crystal & space group & case & measured & theory & V/N [Å3/atom] \\
\hline
AuPt & P4/mmm & - & - & CHGNet 0.3.0 (machine-learned potential) & 16.9 \\
Ru2Cu & P4/mmm & - & - & revPBE & 15.9 \\
Mg$_{5}$LaY$_{4}$ & P4/mmm & -0.5% strain applied along the [100] axis & - & PET-OMAD-S (machine-learned potential) & 27.2 \\
InGaN$_{2}$ & R3m & 1 GPa & - & LDA & 13.1 \\
ZrAs2 & Pnma & - & volume 18.87 Å³/atom (diffraction) & GGA-PBE & 19.4 \\
GdMn$_{4}$B$_{4}$ & P4$_{2}$/nmc & - & - & PBE+U & 10.4 \\
Ti$_{4}$InAlC$_{2}$ & P$\bar{6}$m2 & biaxial ε$_{∥}$ = -3%, (0001) plane & - & PET-OMAD-S (machine-learned potential) & 13.5 \\
CoNi$_{7}$Ge$_{4}$Si$_{4}$ & Pm & biaxial ε$_{∥}$ = +1%, (010) plane & - & r²SCAN & 12.6 \\
CrTaC2 & P4/mmm & - & - & MACE-MPA-0 (machine-learned potential) & 10.0 \\
PBr3 & P63 & -0.5% biaxial strain in the (0001) plane & - & rev-vdW-DF2 & 32.1 \\
In$_{3}$PAs$_{2}$ & P3m1 & - & - & LDA & 26.7 \\
Al$_{4}$P$_{3}$As & R3m & - & - & GGA-PBEsol & 21.1 \\
SnReS$_{2}$Se$_{2}$ & P2/m & - & - & rev-vdW-DF2 & 21.5 \\
Li$_{2}$FeO$_{2}$ & P$\bar{3}$m1 & - & - & vdW-DF & 9.3 \\
Sn2Si3C5 & P3m1 & - & - & GGA-PBE & 12.8 \\
Ta$_{2}$O$_{5}$ & C2/m & biaxial ε$_{∥}$ = -0.5%, (001) plane & unstrained Ta2O5 (Pmmm): volume 12.73 Å³/atom (diffraction) & optB88-vdW & 13.3 \\
Mo$_{4}$S$_{6}$SeTe & P3m1 & - & - & PBE+D3(BJ) & 18.3 \\
SiGe & P$\bar{6}$m2 & biaxial ε$_{∥}$ = -0.8%, (0001) plane & - & MACE-MPA-0 (machine-learned potential) & 21.6 \\
Na$_{6}$ZnSn$_{2}$ & C2/m & - & volume 28.26 Å³/atom (293 K, diffraction) & PET-MAD-S 1.6 (machine-learned potential) & 27.6 \\
Zr$_{3}$N$_{4}$ & I$\bar{4}$3d & - & - & GGA-PBEsol & 15.6 \\
TiNbCl$_{6}$ & Fm$\bar{3}$m & - & - & RPBE & 28.7 \\
CsFeNb$_{2}$O$_{7}$ & Pmc2$_{1}$ & - & - & PBE+U & 14.4 \\
KLaHfNbO$_{6}$ & F$\bar{4}$3m & 4.5 GPa & - & PET-MAD-S 1.6 (machine-learned potential) & 13.1 \\
Fe & Fm-3m & - & volume 11.58 Å³/atom (diffraction) & PET-MAD-S 1.6 (machine-learned potential) & 9.8 \\
LuOCl & P4/nmm & - & - & MACE-MPA-0 (machine-learned potential) & 15.8 \\
PbZnTe$_{2}$ & I4/mcm & 8 GPa & - & GGA-PBE & 25.1 \\
InH$_{2}$F & P4/mmm & +0.75% strain applied along the [001] axis & - & r²SCAN & 15.2 \\
Sn3Ge3Si4 & Imm2 & - & - & GGA-PBE & 25.8 \\
Cs$_{2}$HgCl$_{4}$ & P2$_{1}$ & biaxial ε$_{∥}$ = -1.6%, (010) plane & unstrained Cs2HgCl4 (Pnma): volume 35.76 Å³/atom (295 K, diffraction) & PET-OMat-S (machine-learned potential) & 40.5 \\
monoclinic ordered In$_{0.25}$Ga$_{0.25}$Al$_{0.5}$N & Cm & - & - & GGA-PBE & 12.3 \\
zinc-blende ZnTe & - & +0.8% strain applied along the [001] axis & unstrained ZnTe (F-43m): volume 28.22 Å³/atom (diffraction) & PET-OMAD-S (machine-learned potential) & 28.1 \\
Ni$_{2}$Ge & Pnma & - & - & GGA-PBEsol & 11.6 \\